Computed values

Compound; Space group; System; Method; Remark; Result; measured
Mg2Ge; Pnma; -; PET-OMAD-S (machine-learned potential); without LO-TO splitting; maximum zone-center phonon frequency (no LO-TO splitting) 289 1/cm; -
cubic NbRu2Zn; Fm-3m, #225; pressure: 10 GPa; PBEsol; without LO-TO splitting; maximum zone-center phonon frequency (no LO-TO splitting) 226 1/cm; -
pirquitasite (silver zinc tin sulfide); I-4, #82; -; PBEsol; -; atomic volume 22.3 Å3/atom; -
CaC2-type barium peroxide; -; (110) biaxial strain, ε = -4.5%; AM05; -; computed smallest valence-to-conduction band gap at the same k-point 1.979 eV; -
tetragonal yttrium dicarbide; I4/mmm, #139; (001) biaxial strain, ε = -1%; HISS; -; atomic volume 13.5 Å3/atom; unstrained YC2 (I4/mmm): volume = 13.95 Å³/atom (diffraction)
triclinic Mg3CdZn2Se6; P1, #1; -; r2SCAN; -; effective mass of electrons 0.17 m_e; -
ZrPt2S3Se3; Cm; -; r2SCAN+D3(BJ); -; m_h* (harmonic average over directions) 0.397 m_e; -
tetragonal germanium diselenide; P41212, #92; -; r2SCAN50+SOC; -; atomic volume 27.1 Å3/atom; -
cubic VAu3; Pm-3m, #221; -; optB88-vdW; -; B_0 136 GPa; -
triclinic InHHfF6; P1, #1; -; HSE06; -; Debye temperature (elastic) 98.36 K; -
GeSi3; Cmme; -; SOGGA; -; atomic volume 21.7 Å3/atom; -
monoclinic Rb2SrCd2S4; C2/m, #12; (001) biaxial strain, ε = -1%; r2SCAN+D3(BJ); -; "strain energy per atom 1.244 meV atom⁻¹; mean in-plane stress (negative in compression) -0.717 GPa"; -
cubic beryllium oxide; Pm-3n, #223; pressure: 10 GPa; PET-OMat-S (machine-learned potential); without LO-TO splitting; maximum zone-center phonon frequency (no LO-TO splitting) 1072 1/cm; BeO (bromellite, P63mc) at ambient pressure: highest zone-centre phonon = 1097 cm⁻¹ (Raman)
Cu2HgSnSe3Te; Cm; -1.5% biaxial strain in the (010) plane, other dimensions held; HISS+SOC; doubtful; computed smallest valence-to-conduction band gap at the same k-point 0.536 eV; -
tetragonal MgPtPd2; P4/mmm, #123; +2% biaxial strain in (001), no Poisson relaxation; r2SCAN; -; "average nearest-neighbor distance ⟨d_NN⟩ 2.800 angstrom; shortest bond length from Pt to its first coordination sphere 2.800 angstrom; distance from Pt to its farthest first-shell neighbor 2.850 angstrom"; -
trigonal Cs2RbCl3; P-3m1, #164; -; AM05; doubtful: it includes the strain energy of another functional's geometry; E_form -1.94 eV atom⁻¹; -